Simulation summary

Q: What does PBE+U give for Mn2FeAsO7 (Cm, No. 8)?
A: The highest spin magnetic moment among all atomic sites is 4.250 μ_B.

Q: What does PBE+U give for Eu2Zn2In (P4/mbm, No. 127)?
A: The highest spin magnetic moment among all atomic sites is 6.760 μ_B.

Task: estimate the HSE06 hybrid DFT result for a sheet of VSSe (-0.5% biaxial strain in its plane).
Answer: highest spin magnetic moment among all atomic sites 1.224 μ_B

Task: estimate the rSCAN result for vanadium monoselenide (Cmcm, No. 63).
Answer: highest spin magnetic moment among all atomic sites 2.380 μ_B

Task: estimate the GGA-PBEsol result for chromium(III) fluoride (R-3c, No. 167) (+1.2% equibiaxial strain in (0001)).
Answer: highest spin magnetic moment among all atomic sites 2.374 μ_B, strain energy 0.523 meV atom⁻¹ and ⟨σ_∥⟩ (tension positive) 0.636 GPa
Experimentally, unstrained CrF3 (rhombohedral VF3 type, R-3c) has an ordered moment of 3 μB (for Cr, neutron diffraction).

Task: estimate the GGA-PBE result for Lu2MnAl (Pbcm).
Answer: highest spin magnetic moment among all atomic sites 3.100 μ_B

Q: What does r2SCAN meta-GGA give for Ba3V2Ge4O14 (C2, No. 5)?
A: The highest spin magnetic moment among all atomic sites is 1.820 μ_B.

Q: What does vdW-DF-cx give for Co2RhNiP2 (P-62m, No. 189)?
A: The highest spin magnetic moment among all atomic sites is 0.305 μ_B.

Q: What does DFT-LDA give for Cs2FeGaS4 (C2) (-1.5% biaxial strain in the (001) plane)?
A: The highest spin magnetic moment among all atomic sites is 3.290 μ_B, the strain energy is 1.824 meV atom⁻¹ and the ⟨σ_∥⟩ (tension positive) is -0.651 GPa.

Task: estimate the PBE0 result for manganese phosphorus trisulfide (C2/m, No. 12) (+0.75% uniaxial deformation along [010]) (remark: doubtful: the result may have an error that comes from the set-up or the analysis).
Answer: highest spin magnetic moment among all atomic sites 4.426 μ_B
As measured, unstrained MnPS3 (monoclinic layered, antiferromagnetic, C2/m) has an ordered moment of 4.43 μB (for Mn, neutron powder diffraction).

Q: What does PBE+U give for Gd3YO6 (R-3, No. 148)?
A: The highest spin magnetic moment among all atomic sites is 6.840 μ_B.

Task: estimate the DFT-LDA result for Pb2TiTaO6 (P4/mmm) (remark: doubtful).
Answer: highest spin magnetic moment among all atomic sites 0.000 μ_B